ordered W0.25Mo0.75 (#129) by LDA -> volume 15.2 Å³/atom
Co5Al4Si (P4/mmm) by AM05 -> volume 11.1 Å³/atom
YAgS2 (#12) by LDA -> volume 21.5 Å³/atom
HfMoN2 (#149) by r2SCAN-L -> volume 11.0 Å³/atom
Ta2NiIrPt2Zn2 (#21), (001) in-plane biaxial strain of -0.8% by PBEsol -> volume 14.3 Å³/atom
SrCaAl4O8 (#6) by PBEsol -> volume 10.7 Å³/atom
TiTaMoRh (#216) by LDA -> volume 15.0 Å³/atom
Hf4PdAg (#65) by PBEsol -> volume 19.4 Å³/atom
Li5AgH4At2 (#21) by PET-MAD-S 1.6 (machine-learned potential) -> volume 15.8 Å³/atom
PtPdSe4 (#14) by rVV10 -> volume 23.4 Å³/atom
Ti2Se (#194) by r2SCAN -> volume 17.5 Å³/atom; vs experimental value: Ti2Se (Pnnm): volume = 16.46 Å³/atom (diffraction)
Ca2ZnO3 (#71) by rigid-ion Morse (force field) -> volume 12.2 Å³/atom
beta-Mg2P2O7 by optB88-vdW -> volume 10.9 Å³/atom; vs experimental value: volume = 10.69 Å³/atom (diffraction)
ScClI2 (#12) by vdW-DF3-opt1 -> volume 34.3 Å³/atom
Ga2BiSbS8 (Cmmm) by HSE06 -> volume 22.6 Å³/atom
NaSbTe2 (#160) by PBEsol -> volume 31.4 Å³/atom
ScHf3N2S2 (#156) by PBEsol -> volume 14.0 Å³/atom
K3GeSe3 (#12), (010) in-plane biaxial strain of -1.2% by LDA -> volume 28.6 Å³/atom
TiTa2NbC4 (#25) by r2SCAN+SOC -> volume 10.9 Å³/atom
GaAlSSe2 (Cc), -4.5% biaxial strain in the (001) plane by PET-MAD-S 1.6 (machine-learned potential) -> volume 22.4 Å³/atom
RhSn2 (#225) by MACE-MPA-0 (machine-learned potential) -> volume 21.7 Å³/atom; vs experimental value: RhSn2 (I4/mcm): volume = 19.25 Å³/atom (diffraction)
ordered Mg0.5Zn0.5Se (#156), [0001] axis strained uniaxially by -2% by MACE-MPA-0 (machine-learned potential) -> volume 25.3 Å³/atom
Mg2PdAg (#123) by LDA -> volume 15.9 Å³/atom
Cd2ZnTe3 (#36) by PET-OMat-S (machine-learned potential) -> volume 34.0 Å³/atom